Computed values

When a (11-20) slab of C2 Hf1 Si1 (#160) (slab thickness = 6.6 Å) is calculated with DFT-PBE, the mean nearest-neighbor separation is 1.926 Å, the slab thickness between the outermost nuclei is 5.290 Å and the shortest interatomic contact is 1.821 Å. We ran DFT (LDA) on a (010) slab of Ge1 Ni2 Si1 (#26) (slab thickness = 5.6 Å) and found that its surface energy per unit area is 2.35 J m-2. When a (11-20) slab of theta-TaN (slab thickness = 10.3 Å) is calculated with PET-OMat-S (machine-learned potential), the surface energy per unit area is 2.58 J m-2. We ran DFT-PBEsol on a (11-20) slab of Al1 In1 P1 Sb1 (#160) (slab thickness = 4.3 Å) and found that its conduction band minimum below the vacuum level is 3.73 eV. We ran DFT-PBEsol on L12 AgAu3 (#221) and found that its V/N is 16.9 Å³ per atom. We ran DFT-PBE on a two-dimensional structure of Ga2 S1 Se1 (remark: doubtful) and found that its conduction band minimum below the vacuum level is 3.89 eV. When a neutral Se-on-Mo antisite (next to 3 S and 3 Se) in Mo2 S1 Se3 (#156) (cell size N_atoms = 24) is calculated with PBE+D3(BJ), the average outward movement of the atoms coordinating the defect site is 0.089 Å and the largest displacement of a host atom is 0.193 Å. When a (010) slab of O4 Ru1 W1 (#65) (slab thickness = 13.7 Å) is calculated with DFT-PBEsol, the mean nearest-neighbor separation is 1.947 Å, the slab thickness between the outermost nuclei is 13.02 Å and the shortest interatomic contact is 1.926 Å. When Ge1 Si7 (#25) is calculated with PET-MAD-S 1.6 (machine-learned potential), the V/N is 20.5 Å³ per atom. When a neutral vacant As site (site 2 of 2) in As1 In2 P1 (#160) (cell size N_atoms = 32) is calculated with DFT-r2SCAN, the calculated energy gap between occupied and unoccupied states is 0.000 eV. When Ba4 Ge1 O12 Si3 (#1) is calculated with MACE-MPA-0 (machine-learned potential), the isotropic shear modulus μ (Hill approximation) is 27.69 GPa, the Young's modulus E in the Hill approximation is 70.57 GPa, the highest Γ-point phonon frequency of the simulation cell is 972.3 cm^-1, the BaGeO3–BaSiO3 mixing energy (P212121 endmembers as reference) is 1.869 meV per atom, the Poisson's ratio (Hill) is 0.274 and the polycrystalline longitudinal sound velocity is 4.514 km s⁻¹. We ran DFT-HSE06 on S-site P in Be2 C1 Ca1 S1 (#156) (1 in every 6, with +1.2% equibiaxial strain parallel to (0001) in the ordered crystal's frame) (remark: doubtful) and found that its net spin magnetic moment per cell is 0.000 μB and its largest on-site spin moment is 0.000 μB. When Se-site I (site 2 of 3) in Se1 Te1 Zn2 (#156) (1-in-9 replacement) is calculated with WC (remark: doubtful: it includes the strain energy of another functional's geometry), the ΔE_sub is 1.39 eV. We ran PW91 on cubic BaSnO3 (#221) and found that its calculated electronic band gap is 0.46 eV. When it is measured, the band gap is 3.17 eV (cubic perovskite, single crystal, 5 K, optical absorption). When Ta2W2TiC5 (I4/mmm) is calculated with DFT-PBEsol, the elastic modulus C33 is 744.3 GPa, the elastic modulus C44 is 169.6 GPa, the Poisson's ratio (Hill) is 0.250, the polycrystalline longitudinal sound velocity is 6.859 km s⁻¹, the S-wave velocity of the polycrystalline material is 3.962 km s⁻¹ and the θD from the mean sound velocity is 598.7 K. When a two-dimensional structure of Ga2 Se1 Te1 is calculated with DFT-PBE, the calculated electronic band gap is 1.32 eV.